Formula & Space group & Case & Theory & Result & measured \\
\hline
trigonal As$_{2}$Ga$_{3}$N & P3m1 & - & PET-MAD-S 1.6 (machine-learned potential) & lowest zone-center optical phonon frequency (negative if imaginary) 58.44 cm^-1 & - \\
CdInAlO4 & R3m & on the lattice of MgInAlO4 & r2SCAN & lowest zone-center optical phonon frequency (negative if imaginary) 55.36 cm^-1 & - \\
tetragonal cupric oxide & P4$_{2}$/mmc & - & AM05+U & lowest zone-center optical phonon frequency (negative if imaginary) 166.7 cm^-1 & - \\
1T-chromium ditelluride & - & - & optB88-vdW & lowest zone-center optical phonon frequency (negative if imaginary) 104.7 cm^-1 & - \\
hexagonal ordered InGa0.5Al0.5Se3 & P-6m2 & - & PBE & lowest zone-center optical phonon frequency (negative if imaginary) -120.1 cm^-1 & - \\
orthorhombic O$_{4}$PTa & Cmcm & with the lattice vectors of PVO$_{4}$ & PBE & lowest zone-center optical phonon frequency (negative if imaginary) -229.3 cm^-1 & - \\
trigonal lithium zirconium nitride & P$\bar{3}$m1 & uniaxial strain ε = +1.5% along [11$\bar{2}$0] & PBEsol & lowest zone-center optical phonon frequency (negative if imaginary) 196.9 cm^-1; average high-frequency dielectric constant 7.706 & - \\
orthorhombic AuB$_{2}$Co & Amm2 & - & MACE-MPA-0 (machine-learned potential) & lowest zone-center optical phonon frequency (negative if imaginary) -32.92 cm^-1 & - \\
natroxalate (NaCO2) & - & +0.5% uniaxial strain along [010] & PBEsol & lowest zone-center optical phonon frequency (negative if imaginary) 56.33 cm^-1; average high-frequency dielectric constant 2.358; polarization-averaged long-wavelength refractive index 1.536 & unstrained NaCO2 (P21/c): refractive index = 1.592 (at 589 nm, greatest principal value) \\
CuPt-ordered AsIn$_{2}$P & R3m & uniaxial strain ε = -0.5% along [0001] & PET-MAD-S 1.6+D3(BJ) (machine-learned potential) & lowest zone-center optical phonon frequency (negative if imaginary) 45.38 cm^-1 & - \\
Pt2CuAl6 & I4/mmm & +1.5% biaxial strain in the (001) plane & PBE & lowest zone-center optical phonon frequency (negative if imaginary) 81.70 cm^-1 & - \\
LiAg2 & P2/m & +1.5% uniaxial strain along [010], other dimensions held & LDA & lowest zone-center optical phonon frequency (negative if imaginary) 50.65 cm^-1 & - \\
spinel In$_{2}$MnO$_{4}$ & - & +0.75% equibiaxial strain in (001) & PET-OMat-S (machine-learned potential) & lowest zone-center optical phonon frequency (negative if imaginary) 76.84 cm^-1 & - \\
WC-type niobium nitride & P$\bar{6}$m2 & - & PET-OMat-S (machine-learned potential) & lowest zone-center optical phonon frequency (negative if imaginary) 520.8 cm^-1 & - \\
hexagonal CoO$_{2}$Zn & P$\bar{6}$m2 & - & MACE-MPA-0 (machine-learned potential) & lowest zone-center optical phonon frequency (negative if imaginary) -159.8 cm^-1 & - \\
monoclinic GeSi$_{7}$ & Pm & +3% shear, axes [010] and [100] & GFN1-xTB (tight binding) & lowest zone-center optical phonon frequency (negative if imaginary) 73.92 cm^-1 & - \\
InGaP2 & P-4m2 & on the lattice of InGaAs2 & PW91 & lowest zone-center optical phonon frequency (negative if imaginary) 80.67 cm^-1 & - \\
hexagonal GeRu$_{4}$Si & P$\bar{6}$m2 & - & MACE-MPA-0 (machine-learned potential) & lowest zone-center optical phonon frequency (negative if imaginary) -93.27 cm^-1 & - \\
monoclinic Co$_{4}$Cu & Cm & - & SevenNet-0 (machine-learned potential) & lowest zone-center optical phonon frequency (negative if imaginary) 68.19 cm^-1 & - \\
rhombohedral BrO$_{3}$Rb & R3m & - & PBEsol & lowest zone-center optical phonon frequency (negative if imaginary) 73.75 cm^-1 & - \\
orthorhombic PZT 50/50 & Amm2 & - & SevenNet-l3i5 (machine-learned potential) & lowest zone-center optical phonon frequency (negative if imaginary) 20.65 cm^-1 & - \\
MnFePd3Ni3 & P-4m2 & - & SevenNet-l3i5 (machine-learned potential) & lowest zone-center optical phonon frequency (negative if imaginary) 54.30 cm^-1 & - \\
monoclinic HZO & Pc & (010) biaxial strain, ε$_{∥}$ = +1%, ε$_{⊥}$ = 0 & r2SCAN & lowest zone-center optical phonon frequency (negative if imaginary) 107.8 cm^-1; average high-frequency dielectric constant 4.683; polarization-averaged long-wavelength refractive index 2.164 & - \\
trigonal S$_{4}$SnTi & P3m1 & - & SevenNet-0+D3(BJ) (machine-learned potential) & lowest zone-center optical phonon frequency (negative if imaginary) 28.34 cm^-1 & - \\